DFT results

| Compound | Symmetry | Case | Method | Remark | Result | experimental value |
|---|---|---|---|---|---|---|
| In₃Mg₂Y (111) | No. 47 | - | r2SCAN meta-GGA | - | E_vac − EF 3.5 eV | - |
| BiTeCl | P63mc | - | r2SCAN+rVV10 | - | bulk modulus K 23 GPa | bulk modulus = 29 GPa (hexagonal layered low-pressure phase, high-pressure powder XRD) |
| Hf4MoN4 | I4/m | - | r2SCAN meta-GGA | - | second-highest principal plasma energy divided by the highest 1; fraction of incident solar radiation absorbed by a flat surface 42 %; visible light transmittance of a film 10 nm thick 25 %; quasi-static Q_LSPR (−ε1/ε2) at 633 nm 0.01; reflectivity R(λ = 633 nm) 57 %; difference in %R between polarizations (λ = 633 nm) 19 points | - |
| MgCu₂SiS₄ | No. 121 | - | HSE06+D3 | - | volume 18 Å³ per atom | MgCu2SiS4 (Pmn21): volume = 18.83 Å³/atom (293 K, diffraction) |
| AgGdTe₂ | No. 113 | temperature: 300 | Boltzmann equation in r2SCAN | - | average frequency-normalised phonon broadening at 300 K at the r2SCAN level 6.0 %; off-diagonal fraction κOD/κL at 300 K (BTE, r2SCAN) 15.78 % | - |
| LuYO₄ | No. 8 | - | Slack's formula on r2SCAN's elastic constants | - | κ_lat at 300 K from Slack's equation 9.1 W m-1 K-1 | - |
| MnV2O5 | Cmcm | temperature: 300 | r2SCAN meta-GGA | without scattering by spins | largest principal value of the r2SCAN BTE lattice thermal conductivity tensor at 300 K 4.87 W m-1 K-1; isotropic average of the lattice thermal conductivity tensor at 300 K without isotopic disorder (phonon Boltzmann equation, r2SCAN meta-GGA) 3.89 W m-1 K-1; κL along a at 300 K (BTE, r2SCAN) 4.87 W m-1 K-1; phonon thermal conductivity along b at 300 K from r²SCAN Boltzmann transport calculations 2.88 W m-1 K-1; κph ∥ c (300 K, BTE, r2SCAN) 3.91 W m-1 K-1 | - |
| MnZnSi₂O₆ | No. 14 | - | r2SCAN+U | the magnetic order is undecided | magnetization M 0.0 Bohr magnetons per atom | - |
| Ho3ScO6 | R-3 | - | the Bethe-Salpeter equation (on r2SCAN's bands) | - | lowest singlet exciton binding energy from the Bethe–Salpeter equation 0.713 eV; ΔEST 81.5 meV; polarization-maximized oscillator strength of the lowest bright excitonic transition 1.4 per nm³; total oscillator strength f_tot of the first bright exciton 0.94 per nm³; energy difference ΔE between the first non-dark singlet state and the lowest singlet state 0.000 meV; energy offset ΔE of the lowest optically bright exciton from the lowest singlet state 45 meV | - |
| dicopper telluride (Cu₂Te) | No. 12 | - | Boltzmann equation in r2SCAN+rVV10 | - | off-diagonal fraction κOD/κL at 300 K (BTE, r2SCAN) 11.28 %; mean fractional phonon linewidth ⟨Γ/ω⟩ at T = 300 K from vdW-corrected r²SCAN 5.7 % | - |
| OsTh₂Br₂ | No. 166 | - | rev-vdW-DF2 | - | volume 30 Å³ per atom | - |
| VRaS₃ (021) | No. 36 | - | r2SCAN meta-GGA | may be polar | surface energy σ 0.4 J/m² | - |